Computed values

Within optPBE-vdW, CsCl-type rhodium aluminide (ε_biax = +1% in the (111) plane) is found to have a volume of 13.8 Å³ per atom.
Within PBEsol, Ti2Sc2O7 [C2/m, monoclinic] is found to have a maximum zone-centre vibrational frequency of the computational cell of 870.9 cm^-1.
Within r²SCAN+D3(BJ), GeH3Cl [Cmc21] (at 1.5 GPa) is found to have a lowest optical phonon frequency at Γ (imaginary shown as negative) of 56.11 cm^-1.
Na2CuGaF6 [C2/m] (on the lattice of Ag2CuGaF6) was studied in PBEsol, where its average ε∞ equals 2.292 and its static refractive index n(0) averaged over directions equals 1.514.
Within HSE06, CuIr2W [I4/mmm, tetragonal] is found to have a volume of 13.9 Å³ per atom.
Hf2V3Co [R-3m] (-1% uniaxial strain along [11-20]) was studied in r2SCAN, where its unit-cell parameter a equals 5.092 angstrom, its length of lattice vector c equals 12.41 angstrom, its density ρ equals 10.23 g/cm^3, its average nearest-neighbor distance ⟨dNN⟩ equals 2.673 angstrom, its shortest V–neighbor distance in the first coordination shell equals 2.522 angstrom and its first-shell V bond distance (max.) equals 2.546 angstrom.
Within HISS, Co3HfB [Pm-3m, cubic] is found to have a volume of 10.8 Å³ per atom.
Ge5SSe2Te2 [R3m, rhombohedral] was studied in PET-OMat-S (machine-learned potential), where its volume equals 25.1 Å³ per atom.
AgNiLa2 [P4/mmm, tetragonal] was studied in PBEsol, where its θD^el equals 147.8 K.
TiPbF6 [Fm-3m, cubic] was studied in PBEsol (remark: without LO-TO splitting), where its top zone-centre optical mode equals 622 cm^-1.
indium(II) sulfide [C2/m, monoclinic] was studied in SevenNet-0+D3(BJ) (machine-learned potential), where its volume equals 26.3 Å³ per atom. In the lab, InS (Pnnm) shows a volume of 23.29 Å³/atom (diffraction).
Within r2SCAN, RuLu2LiO6 [P2_1/c, monoclinic] (-1.6% [010] uniaxial strain) is found to have a volume of 10.9 Å³ per atom.
Al2GaInN4 [I-4, tetragonal] was studied in mBJ, where its computed band gap equals 3.12 eV.
Ga5Al3Si4O20 [P1, triclinic] was studied in r2SCAN, where its density ρ equals 3.963 g/cm^3, its average nearest-neighbor distance ⟨dNN⟩ equals 1.712 angstrom, its unit-cell parameter a equals 5.667 angstrom, its b-axis length equals 7.928 angstrom, its length of lattice vector c equals 8.038 angstrom and its average distance from Al to its 5 nearest neighbors equals 1.884 angstrom.
Within r2SCAN, Ag2W3Ta [Cmmm, orthorhombic] is found to have an E_form of 0.37 eV/atom.
Mg2TiGa [P4/mmm] was studied in MACE-MPA-0 (machine-learned potential), where its G_VRH equals 45.13 GPa, its modulus of elasticity (Hill average) equals 110.4 GPa, its stiffness matrix element C11 equals 100.4 GPa, its stiffness matrix element C12 equals 57.18 GPa, its stiffness matrix element C13 equals 43.66 GPa and its stiffness matrix element C33 equals 108.9 GPa.